First-principles data

Crystal & Space group & Theory & Result & expt. \\
\hline
V2Zn intermetallic & Fmmm, no. 69 & r²SCAN & elastic stiffness constant C11 245 GPa; elastic stiffness constant C12 152 GPa; elastic stiffness constant C13 109 GPa; elastic stiffness constant C22 257 GPa; elastic stiffness constant C23 76.4 GPa; elastic stiffness constant C33 302 GPa & - \\
Hf4Ir3Cu & Pmm2 & r²SCAN & copper electric field gradient (V_zz) 4.98 ×10²¹ V/m²; Cu quadrupolar asymmetry parameter η_Q 0.04; absolute value of the nuclear quadrupole coupling constant of copper 26.5 MHz; highest nuclear quadrupole resonance frequency of copper 13.2 MHz & - \\
La2Zn3In2 intermetallic & C2/m, no. 12 & r²SCAN & real part ε_1 of the complex permittivity for 633 nm light -1.2; imaginary part of the dielectric constant at a wavelength of 633 nm 24 & - \\
niobium(V) oxynitride & C2/m, no. 12 & r²SCAN & cell volume per atom 13.5 A^3/atom & NbON (P21/c): volume = 10.65 Å³/atom (diffraction) \\
tantalum(V) fluoride & Pnma, no. 62 & r²SCAN+rVV10 & tantalum 5d occupation number per atom 2.0; centroid of the occupied Ta 5d PDOS (E_VBM = 0) -2.78 eV; fluorine 2p occupation number per atom 5.5; centroid of the occupied F 2p PDOS (E_VBM = 0) -1.44 eV & - \\
Sr2Ag(AsO4)2 & C2/m, no. 12 & r²SCAN & maximum integrated spin magnetization within an atomic sphere 0.45 μ_B & - \\
ytterbium cadmium antimonide (YbCd2Sb2) & P-3m1, no. 164 & r²SCAN+rVV10 & ρλ along the worst axis 176 ×10⁻¹⁶ Ω m² & - \\
TiVAl2 intermetallic & I4/mmm, no. 139 & r²SCAN & cell volume per atom 15.3 A^3/atom & - \\
EuAsO2Cl & P2_1/m, no. 11 & r²SCAN & europium 5d occupation number per atom 0.8; centroid of the occupied Eu 5d PDOS (E_VBM = 0) -6.00 eV; europium 4f occupation number per atom 6.9; centroid of the occupied Eu 4f PDOS (E_VBM = 0) -0.14 eV; arsenic 4s occupation number per atom 1.4; centroid of the occupied As 4s PDOS (E_VBM = 0) -10.53 eV & - \\
monostrontium ruthenate & C2/m, no. 12 & r²SCAN & cell volume per atom 12.8 A^3/atom & SrRuO3 (Pnma): volume = 12.08 Å³/atom (diffraction) \\
C3H7MnNO7 & P2_12_12_1, no. 19 & r²SCAN+U+rVV10 & absolute value of the nuclear quadrupole coupling constant of manganese 9.78 MHz; highest nuclear quadrupole resonance frequency of manganese 2.81 MHz & - \\
rubidium manganate(VI) & Pnma, no. 62 & r²SCAN+U & Curie point 2.0 K; magnetic ordering temperature in the mean-field approximation 3.6 K; Curie–Weiss θ 3.6 K; energy width of the spin-wave spectrum 5.3 meV; spin stiffness D 4.2 meV Å²; exchange stiffness 0.01 pJ/m & - \\
La2NiGaSi2 & Imm2 & r²SCAN & average interband contribution to Im(ε) in the 800–2500 nm range 25 & - \\
Cs2Pb2UTe6 & C2/m & r²SCAN & r²SCAN bandgap excluding SOC 0.65 eV & - \\
Nb2SiTe4 & P-1, no. 2 & r²SCAN+rVV10 & energy above hull (E_hull) 0.0 meV/atom; atomization energy per atom 4.62 eV atom⁻¹; density 6.65 g/cm³; spin-orbit-corrected formation energy per atom -0.560 eV atom⁻¹ & - \\
ZnAlBS4 & I-4, no. 82 & r²SCAN & energy separation ΔE to the next valence band 0.22 eV & - \\